compound & space group & system & expt. & method & cell volume per atom [Å3/atom] \\
\hline
Pt1 S3 Se1 Sn1 & No. 156 & +1.6% biaxial strain parallel to (0001) & - & optB88-vdW & 23 \\
Zr2Ti2CoPt & C2/m & +1% biaxial strain in the (100) plane & - & PET-OMat-S (machine-learned potential) & 17 \\
Zn2PF & R-3m & - & - & DFT (PBEsol) & 15 \\
Ge3 Hf1 O8 & No. 71 & under uniaxial strain of -1.5% in the [010] direction & - & DFT (PBEsol) & 10 \\
MnP-type NiSi & No. 62 & - & volume = 12.15 Å³/atom (diffraction) & PET-OMAD-S (machine-learned potential) & 12 \\
Nb1 Si4 W1 & No. 12 & +0.75% biaxial strain parallel to (100) & - & DFT (PBE) & 14 \\
ordered W0.75Mo0.25Ge0.25Si1.75 & No. 38 & -1.5% biaxial strain parallel to (010) & - & DFT (PBE) & 14 \\
P1 Pb1 Sb1 Zn2 & No. 99 & - & - & DFT (PBE) & 26 \\